Simulation summary

crystal; symmetry; system; lab value; theory; remark; result
Zr2HfC3; I4/mmm; on the lattice of Zr2TaC3; -; WC; -; DOS near EF (about ±0.2 eV) 0.140 states/eV per atom
Ga4P2AsSb; R3m, #160; fixed In4P2AsSb cell; -; GFN1-xTB (tight binding); -; bulk modulus B0 27 GPa
Ga2AlN3; P3m1, #156; -; -; DFT (LDA); -; bulk modulus B0 205 GPa
SnPtSe4; -; freestanding sheet, biaxial strain ε∥ = +1.2%; -; DFT (PBE); -; "ΔE vs. the undeformed cell 3.099 meV atom⁻¹; mean in-plane stress (σxx + σyy)/2 (negative in compression) 0.961 N/m"
Mn2Ta2O7; Fd-3m, #227; ferromagnetic; -; PBEsol+U; -; calculated bandgap energy 1.85 eV
Y3Sc4AlN8; Pm; -; -; DFT (PBE); -; average Al-site bond length (6 nearest neighbors) 2.262 Å
MgCdZn4O6; P3m1, #156; uniaxial strain ∥ [1-100]: +1%; -; HSE06@PBE; -; calculated minimum vertical band gap 1.790 eV
Mg2Zn2STe3; Pmm2, #25; -; -; DFT (r2SCAN); -; "theoretical density 4.356 g/cc; average nearest-neighbour interatomic distance 2.549 Å; a 4.288 Å; b 8.687 Å; length of lattice vector c 6.080 Å; average Zn-site bond length (4 nearest neighbors) 2.599 Å"
LuTaO4; P-4m2, #115; -; LuTaO4 (M'-type fergusonite, P2/a, P2/c): electronic permittivity 4.18 (ceramic, 300 K, infrared reflectivity fit); DFT (PBEsol); -; "lowest zone-center optical phonon frequency (negative if imaginary) -151.2 cm⁻¹; average high-frequency dielectric constant 5.984; zero-frequency electronic refractive index (directional average) 2.446; optical anisotropy Δn (ne − no) -0.267"
ZrTaAlC; P-3m1, #164; -; -; DFT (PBE); doubtful: it includes the strain energy of another functional's geometry; E_f -0.62 eV atom⁻¹
SnReSe4; P2/m; at 1 GPa; -; DFT (PBE); -; net magnetization 0.00 μB per atom
W2MoO9; Cmmm, #65; +4.5% (001) biaxial strain, out-of-plane dimension fixed; -; DFT (PBEsol); -; "ΔE vs. the undeformed cell 78.57 meV atom⁻¹; ⟨σ∥⟩ (tension positive) 17.29 GPa"
TaVMo2P4; Pmm2, #25; -; -; PET-OMat-S (machine-learned potential); -; bulk modulus B0 191 GPa
rutile NbO2; P42/mnm; at 8 GPa; -; DFT (PBEsol); -; DOS near EF (about ±0.2 eV) 0.473 states/eV per atom
SrCaMn2O6; P4/mmm, #123; -; -; DFT (r2SCAN); "not the ground state; doubtful"; "DOS near EF (about ±0.2 eV) 0.082 states/eV per atom; degree of spin polarisation around EF -26.53 %"
Al3InP4; P-43m; -; -; GFN1-xTB (tight binding); -; lowest zone-center optical phonon frequency (negative if imaginary) 78.35 cm⁻¹